DFT results

Task: estimate the TPSSh result for Na4TeO5 (I4).
Answer: theoretical lowest direct bandgap 3.233 eV

Task: estimate the r2SCAN result for CuBSeS (P-4, No. 81).
Answer: a-axis length 5.141 angstrom, unit-cell parameter c 9.347 angstrom, calculated density 4.985 g/cm3 and nearest-neighbor distance averaged over all atoms 2.080 angstrom

Task: estimate the B3LYP result for RuAsSe (P21, No. 4) (+1% biaxial strain in the (001) plane).
Answer: theoretical bandgap 2.2 eV

Q: What does HSE06 give for Y3ZrO (Pm-3m)?
A: The theoretical bandgap is 0.0 eV.

Q: What does HSE06 give for ordered Cd0.8Zn0.2S0.2Te0.2Se0.6 (C2, No. 5) (+2.4% uniaxial strain along [010])?
A: The theoretical bandgap is 1.4 eV.

Q: What does PBEsol give for RbTl2TaSe4 (I-42m)?
A: The K_0 is 20 GPa.

Q: What does SCAN+rVV10 give for FeCo3Pd (Imm2, No. 44)?
A: The net magnetization is 1.7 μB per atom.

Task: estimate the HSE03 result for SrMoO3 (Imma, No. 74) (-1.6% biaxial strain in the (001) plane).
Answer: theoretical bandgap 0.0 eV

Q: What does HLE17 give for MgGa2HfO6 (R3, No. 146)?
A: The theoretical lowest direct bandgap is 4.380 eV.

Q: What does PET-MAD-S 1.6 (machine-learned potential) give for Hf3Pd2Al3 (P-62m, No. 189)?
A: The K_0 is 126 GPa.

Task: estimate the GFN1-xTB (tight binding) result for SnGe11Si2 (R3m) (at 2 GPa).
Answer: theoretical bandgap 0.0 eV

Task: estimate the PBEsol result for Mn6Si (R-3m, No. 166).
Answer: ΔE_f -0.2 eV/atom

Q: What does PET-OMat-S (machine-learned potential) give for CoNi6AgAl8 (Cmmm, No. 65)?
A: The K_0 is 150 GPa.

Q: What does LAK give for MgMnZn2N (P4/mmm) (remark: not the ground state)?
A: The net magnetization is 0.8 μB per atom.

Q: What does r2SCAN give for TaPd2Au (R-3m, No. 166)?
A: The elastic stiffness constant C13 is 120.0 GPa, the elastic stiffness constant C33 is 287.5 GPa, the elastic stiffness constant C44 is 47.27 GPa, the Poisson's ratio (Voigt–Reuss–Hill average) is 0.372, the polycrystalline longitudinal sound velocity is 3.978 km/s and the shear sound speed (polycrystalline) is 1.795 km/s.

Q: What does LDA give for NiTe2 (P63/mmc, No. 194)?
A: The mean atomic volume is 23 A^3/atom.
In the lab, NiTe2 (P-3m1) shows a volume of 22.94 Å³/atom (diffraction).

Task: estimate the PBEsol result for MoCo4Al5 (P4/mmm, No. 123).
Answer: ΔE_f -0.5 eV/atom

Q: What does OFR2 give for PdO2F (C2221, No. 20) (-1.5% biaxial strain in the (010) plane)?
A: The N(E) within ~0.2 eV of E_F is 0.472 states/eV per atom.

Q: What does MACE-MPA-0 (machine-learned potential) give for Li3AsSSe3 (Amm2, No. 38) (Cm order with 42% unlike pairs) (remark: doubtful: it relaxed to a cell whose proportions differ from the given one's by over 8%)?
A: The mean atomic volume is 24 A^3/atom.

Q: What does MACE-MPA-0+D3(BJ) (machine-learned potential) give for ordered Hg0.2Mg0.8Se0.4Te0.6 (R3m, No. 160)?
A: The lowest Γ-point phonon frequency excluding acoustic modes (imaginary reported as negative) is 18.83 1/cm.

Task: estimate the PBEsol result for ordered Mg0.25Cd0.75Se (C2/m, No. 12) (+1% uniaxial strain along [100]).
Answer: mean atomic volume 22 A^3/atom

Task: estimate the GW (G₀W₀@HSE06) result for C6H10O3 (P32) (at 6 GPa).
Answer: theoretical lowest direct bandgap 8.191 eV

Task: estimate the PBEsol result for Ru2SiGe (P-3m1).
Answer: N(E) within ~0.4 eV of E_F 0.233 states/eV per atom

Q: What does r2SCAN give for TiS2 (R-3m, No. 166) (at 4 GPa)?
A: The N(E) within ~0.2 eV of E_F is 0.119 states/eV per atom.

Q: What does LDA give for CaSnCl6 (R-3, No. 148)?
A: The mean atomic volume is 24 A^3/atom.

Q: What does HSE06 give for Mg2ZnSnO4 (C2/m, No. 12) (remark: doubtful: the result may have an error that comes from the set-up or the analysis)?
A: The reflectance at 589 nm is 31.21 %.

Q: What does rVV10 give for CuOF (C2/m, No. 12)?
A: The ΔE_f is -0.9 eV/atom.

Task: estimate the r2SCAN result for rock-salt NpBi.
Answer: mean atomic volume 33 A^3/atom

Q: What does CAM-B3LYP give for RbAgC2 (P4/mmm)?
A: The theoretical bandgap is 6.5 eV.

Task: estimate the SG4 result for Pd5CuAg4 (P4/mmm) (remark: doubtful: it includes the strain energy of another functional's geometry).
Answer: ΔE_f 0.0 eV/atom

Q: What does RS-DDH give for Li3NbS2Se2 (Cmm2, No. 35)?
A: The theoretical bandgap is 4.4 eV.

Q: What does PBEsol+SOC give for VMnAl2 (P4/mmm, No. 123) (+3% biaxial strain in the (001) plane, other dimensions held)?
A: The net magnetization is 0.6 μB per atom.